DFT results

Formula & Symmetry & Case & Method & Remark & Result & experimental value \\
\hline
Ni$_{3}$Ag & Pm$\bar{3}$m & - & PBEsol & - & bulk modulus 189 GPa & - \\
Cu$_{2}$NiO$_{2}$ & P$\bar{3}$m1 & - & r2SCAN & - & formation energy -0.6 eV per atom & - \\
Y2CoGe3 & Cm & - & PBEsol & - & lowest optical phonon at the zone centre (negative if imaginary) 93.49 cm⁻¹; electron-phonon coupling constant λ 0.539; electrons' mean free path at 300 K 2.937 nm & - \\
ordered Ta$_{0.75}$Nb$_{0.25}$CoGe & P$\bar{4}$3m & - & PBEsol & without LO-TO splitting & highest zone-center phonon 319 cm⁻¹ & - \\
Ga$_{7}$As$_{5}$Sb$_{2}$ & I$\bar{4}$m2 & - & PET-OMat-S (machine-learned potential) & - & shear modulus (Hill average) 34.49 GPa; Young's modulus (Hill average) 85.48 GPa; elastic constant C11 106.3 GPa; elastic constant C12 19.58 GPa; elastic constant C13 38.65 GPa; elastic constant C33 85.07 GPa & - \\
WGa & Cmcm & - & mBEEF & - & formation energy 0.2 eV per atom & - \\
TaMoCo6 & P4/mmm & - & HSE06 & - & calculated band gap 0.0 eV & - \\
AgBC$_{4}$N$_{4}$ & P$\bar{4}$3m & -1% uniaxial deformation along [001] & HISS & - & calculated smallest direct gap 6.806 eV & - \\
wurtz-stannite MgCu$_{2}$SiS$_{4}$ & - & (010) in-plane biaxial strain of -3.6% & sX-LDA & - & calculated smallest direct gap 3.180 eV & unstrained MgCu2SiS4 (orthorhombic, Pmn21): band gap = 3.2 eV \\
ordered In$_{0.2}$Sc$_{0.2}$Al$_{0.6}$N & R3m & +1.2% uniaxial deformation along [0001] & r2SCAN & - & lowest optical phonon at the zone centre (negative if imaginary) 72.23 cm⁻¹; mean electronic relative permittivity 5.276; long-wavelength refractive index (mean over directions) 2.297 & - \\
CuAuZnPbSe$_{4}$ & I$\bar{4}$ & in the unit cell of CuAuZnGeSe$_{4}$ & BEEF-vdW & - & density of states within about 0.2 eV of the Fermi level 0.353 states/eV per atom & - \\
Sr$_{2}$ZrPdO$_{6}$ & Fm$\bar{3}$m & - & r2SCAN & - & static dielectric constant 29 & - \\
NaCdP & P6$_{3}$/mmc & - & HSE06 & - & volume 23 Å³ per atom & - \\
Zr$_{3}$S$_{3}$Se$_{2}$Te & P3m1 & (0001) in-plane biaxial strain of -1.6% & r²SCAN+D3(BJ) & - & lattice constant a 3.692 Å; lattice constant c 18.55 Å; density 4.970 g/cm³; mean distance to the nearest neighbour 2.630 Å; shortest distance from Se to its first shell of neighbours 2.644 Å; longest distance from Se to its first shell of neighbours 2.688 Å & - \\
MgCdHg2Se4 & I-42m & - & SOGGA11 & - & formation energy -0.6 eV per atom & - \\
ordered Zr$_{0.25}$Ti$_{0.75}$Te$_{2}$ & R$\bar{3}$m & -1.5% uniaxial deformation along [1$\bar{1}$00] & PBEsol+DMFT & - & largest lasting moment of a d shell in the paramagnet 0.126 μB; largest instantaneous moment of a d shell 1.538 μB; mass enhancement of the quasiparticles 1.128 & - \\
Cs$_{2}$PbCl$_{4}$Br$_{2}$ & I4/mmm & in the unit cell of Cs$_{2}$GeCl$_{4}$Br$_{2}$ & RS-DDH & - & calculated smallest direct gap 3.167 eV & - \\
CsRbNaAlH6 & F-43m & -0.5% biaxial strain in the (001) plane & LDA & - & energy relative to the unstrained cell 0.137 meV/atom; mean in-plane stress, positive in tension -0.328 GPa & - \\
VPtS$_{3}$Se & P3m1 & - & LDA & - & formation energy -0.7 eV per atom & - \\
BaCoPtP$_{2}$ & I$\bar{4}$m2 & - & LDA & - & calculated band gap 0.0 eV & - \\
SnGe$_{4}$Si & Imm2 & at 1.5 GPa & MACE-MPA-0 (machine-learned potential) & without LO-TO splitting & highest zone-center phonon 341 cm⁻¹ & - \\
BeS & P$\bar{3}$m1 & (0001) in-plane biaxial strain of -1% & SevenNet-0+D3(BJ) (machine-learned potential) & - & energy relative to the unstrained cell 2.042 meV/atom; mean in-plane stress, positive in tension -2.076 GPa & - \\
antiperovskite Mn$_{3}$SnN & Pm$\bar{3}$m & - & PBEsol & - & density of states within about 0.4 eV of the Fermi level 0.931 states/eV per atom; spin polarisation near the Fermi level -21.68 %; largest spin moment on one atom 0.787 μB & ordered moment = 2.5 μB (powder, for Mn, 250 K, neutron diffraction) \\
Cu$_{2}$CdSiS$_{2}$Te$_{2}$ & C2 & -2% uniaxial deformation along [001] & HSE06 & - & lowest optical phonon at the zone centre (negative if imaginary) 52.69 cm⁻¹ & - \\
Fe$_{3}$InAl$_{2}$ & P4/mmm & - & PBEsol & - & formation energy -0.1 eV per atom & - \\
Rb$_{2}$NaRhBr$_{6}$ & P$\bar{3}$m1 & - & r2SCAN & - & static dielectric constant 6 & - \\
Sc4Sb3Se & Pm-3m & - & r2SCAN & - & density of states within about 0.2 eV of the Fermi level 0.290 states/eV per atom & - \\
lithium niobate-type MgTiO$_{3}$ & - & - & r2SCAN & - & formation energy -3.3 eV per atom & MgTiO3 (R-3): formation enthalpy = -1570 kJ/mol (298 K, Kubaschewski's thermochemical tables) \\
Zn$_{3}$S$_{2}$Se & R3m & (0001) in-plane biaxial strain of +3% & HSE06 & - & calculated smallest direct gap 2.722 eV & - \\
NbZn$_{2}$Ga & P4/mmm & - & PBEsol & - & bulk modulus 143 GPa & - \\
wurtzite AlN & P63mc & - & TASK & - & calculated smallest direct gap 5.856 eV & band gap = 6.02 eV (wurtzite, 298 K) \\
ordered W$_{0.5}$Mo$_{0.5}$SiC$_{2}$ & P3m1 & +2% uniaxial deformation along [0001] & optB88-vdW & - & volume 12 Å³ per atom & - \\